crystal	symmetry	case	theory	cell volume per atom [Å^3/atom]	experiment
RbKCaSnO4	P2/m	-	r2SCAN	15.3	-
antiperovskite Mn3ZnN	Pm-3m	-	HSE06	13.2	volume = 11.88 Å³/atom (diffraction)
PbSn4O9	C2	-	r2SCAN	15.7	-
Ag7Sn	Fm-3m	-	GAM	19.6	-
LaAuN	P4/nmm	-	AM05	17.7	-
CdSe	P3121	-	BLYP	27.7	CdSe (P63mc): volume = 28.05 Å³/atom (diffraction)
Ti4Pt4In2BiSb	I-4	-	r2SCAN	20.1	-
Ca6PtAg	Amm2	+1.5% uniaxial strain along [010]	HSE06	33.4	-
Zr2SSeTe2	P3m1	+1.6% uniaxial strain along [11-20]	rVV10	27.9	-
CoPdNi4	P2/m	-	PET-OMat-S (machine-learned potential)	11.6	-
CdAl2O4	P-42m	-	LDA	12.7	-
Hg6SeSTe4	C2	-	HSE06	32.2	-